Neutral interstitial Br in AgBr6Fr2La (space group Fm-3m) (40-site supercell) was studied in r²SCAN, where its theoretical largest spacing between adjacent energy levels near the Fermi level equals 3.427 eV and its theoretical gap between the highest occupied and lowest unoccupied levels equals 0.000 eV.

Within HSE, substitutional Te on the P site in PRuSe (space group P21/c) (8.33% Te substitution) is found to have a theoretical largest spacing between adjacent energy levels near the Fermi level of 0.535 eV and a theoretical gap between the highest occupied and lowest unoccupied levels of 0.000 eV.

Within LDA, Na substituting for Y in M-YTaO4 (space group C2/c) (1 in 4) is found to have a theoretical largest spacing between adjacent energy levels near the Fermi level of 3.554 eV and a theoretical gap between the highest occupied and lowest unoccupied levels of 0.000 eV. Experiment gives undoped YTaO4 (C2/c) a band gap of 5.0 eV (transmittance).

Within HSE, ordered Mg0.5Cd0.5Se (space group Cm) is found to have a theoretical largest spacing between adjacent energy levels near the Fermi level of 2.458 eV and a theoretical gap between the highest occupied and lowest unoccupied levels of 2.458 eV.

rubidium tetracyanoborate (space group I41/a) was studied in HSE, where its theoretical largest spacing between adjacent energy levels near the Fermi level equals 7.870 eV and its theoretical gap between the highest occupied and lowest unoccupied levels equals 7.870 eV.

Within r²SCAN+D3(BJ)-ATM, Ge substituting for In (site 2 of 3) in ZnIn3AsSe4 (space group P1) (1 in 12) (remark: doubtful: the moment doesn't fit the electron count, so bands are partly filled on this k-mesh) is found to have a theoretical largest spacing between adjacent energy levels near the Fermi level of 0.858 eV and a theoretical gap between the highest occupied and lowest unoccupied levels of 0.000 eV.

The neutral Rb vacancy in LaRbS2 (space group R-3m) (28-site supercell) was studied in LDA, where its theoretical largest spacing between adjacent energy levels near the Fermi level equals 2.597 eV and its theoretical gap between the highest occupied and lowest unoccupied levels equals 0.000 eV. Experimentally, LaRbS2 (R-3m) has a band gap of 3.84 eV (doped, band edge in photoluminescence excitation).

Within SCAN+rVV10, chalcopyrite magnesium germanium arsenide is found to have a theoretical largest spacing between adjacent energy levels near the Fermi level of 1.043 eV and a theoretical gap between the highest occupied and lowest unoccupied levels of 1.043 eV.